DFT results

Crystal & Space group & Case & Functional & Mean atomic volume [A^3/atom] & experimental value \\
\hline
ScInSb2Se6 & R3m & - & DFT-LDA & 25 & - \\
GaAl5N6 & P31m & - & DFT (PBEsol) & 11 & - \\
Sn2TiSiO6 & R3 & - & rVV10 & 15 & - \\
anatase titanium(IV) oxide & - & biaxial ε∥ = +1.6%, (001) plane & PET-OMat-S (machine-learned potential) & 12 & unstrained TiO2 (I41/amd): volume = 12.01 Å³/atom (diffraction) \\
Zn5Se4Te & Imm2 & - & PET-OMAD-S+D3(BJ) (machine-learned potential) & 23 & - \\
SrCa3O4 & Pm-3m & biaxial ε∥ = +2%, (001) plane & DFT (PBEsol) & 15 & - \\
HfMnRuRh & F-43m & - & DFT (PBEsol) & 15 & - \\
Na2Li2Zn2SeS3 & Cm & - & HSE06 hybrid DFT & 19 & - \\
Zr3Al3Si2C4 & P-3m1 & - & HSE06 hybrid DFT & 14 & - \\
CaNi3ZnAl & P2/m & -1.5% uniaxial strain parallel to [100] & BEEF-vdW & 15 & - \\
CsSnBr3 & R-3c & - & DFT (PBEsol) & 38 & - \\
Ca4RuN4 & P-1 & - & HSE06 hybrid DFT & 15 & - \\
NaBC & P63/mmc & - & HSE06 hybrid DFT & 9 & - \\
HgGa2S2Se2 & C2 & under 3 GPa pressure & PET-OMat-S (machine-learned potential) & 24 & - \\
In2TeSe & Cm & - & vdW-DF-C09 & 33 & - \\
BaSrAuO2I & C2/m & - & MACE-MPA-0 (machine-learned potential) & 28 & - \\